compound & symmetry & system & functional & volume [Å³ per atom] & lab value \\
\hline
Al$_8$Ta$_3$Y & R3m, No. 160 & - & r2SCAN meta-GGA & 16.6 & - \\
arsenopyrite (iron arsenide sulfide) & - & P = 4.5 GPa & r2SCAN meta-GGA & 13.8 & FeAsS (P21/c) at ambient pressure: volume 14.62 Å³/atom (diffraction) \\
ZrCs$_2$Se$_3$ & Cmcm, No. 63 & - & DFT (PBEsol) & 36.2 & - \\
Bi3AsTe6 & R3m & - & GFN1-xTB (tight binding) & 28.8 & - \\
scandium monosulphide & P-6m2, No. 187 & - & optB88-vdW & 18.1 & ScS (Fm-3m): volume 17.23 Å³/atom (diffraction) \\
rocksaline MoMgN$_2$ & - & under uniaxial strain of +0.8% in the [11-20] direction & PET-OMat-S+D3(BJ) (machine-learned potential) & 9.6 & unstrained MoMgN2 (P63/mmc): volume 9.68 Å³/atom (298 K, diffraction) \\
ordered MgSe$_{0.5}$Te$_{0.5}$ & R3m, No. 160 & - & r2SCAN meta-GGA & 29.9 & - \\
Sn$_3$CdSe$_4$ & P4/mmm, No. 123 & - & r2SCAN meta-GGA & 26.2 & - \\
3R-tungsten(IV) sulfide & R3m, No. 160 & - & DFT-LDA & 17.1 & volume 17.74 Å³/atom (diffraction) \\
RbCs2As & Fm-3m & - & SevenNet-l3i5 (machine-learned potential) & 43.8 & - \\
GaInBP$_3$ & P3m1, No. 156 & under uniaxial strain of -1% in the [0001] direction & AM05 & 18.8 & - \\
B19 PtNb & - & - & r2SCAN+SOC & 16.2 & - \\
wurtzite gallium monophosphide & - & P = 0.5 GPa & r2SCAN meta-GGA & 20.1 & GaP (F-43m) at ambient pressure: volume 20.24 Å³/atom (diffraction) \\
NiVTi$_2$ & P4/mmm, No. 123 & - & HISS & 13.9 & - \\
carbon & R-3m, No. 166 & - & rVV10 & 9.1 & C (Fd-3m): volume 5.67 Å³/atom (313 K, diffraction) \\
AuCsFr2F6 & Fm-3m & - & PET-MAD-S 1.6 (machine-learned potential) & 23.2 & - \\
InAgMg$_2$S$_4$ & Cm, No. 8 & - & DFT (PBEsol) & 23.1 & - \\
PbSbTe$_3$ & P2$_1$/m, No. 11 & - & SCAN+rVV10 & 32.2 & - \\
ZnTi$_3$ & I4/mmm, No. 139 & - & DFT (PBEsol) & 15.6 & - \\
NiIr$_4$ & R-3m, No. 166 & - & HSE06 hybrid DFT & 13.4 & - \\
Br$_2$ICl & C2/m, No. 12 & -1.5% (001) biaxial strain & r2SCAN+D3(BJ) & 32.6 & - \\
La$_2$Y$_2$PSbBi$_2$ & P2/m, No. 10 & - & BEEF-vdW & 31.9 & - \\
CdSrBaB$_2$O$_6$ & Cm, No. 8 & - & MACE-MPA-0 (machine-learned potential) & 13.6 & - \\
ordered In$_{0.5}$Al$_{0.5}$Zr$_3$ & P4/mmm, No. 123 & - & DFT (PBEsol) & 20.9 & - \\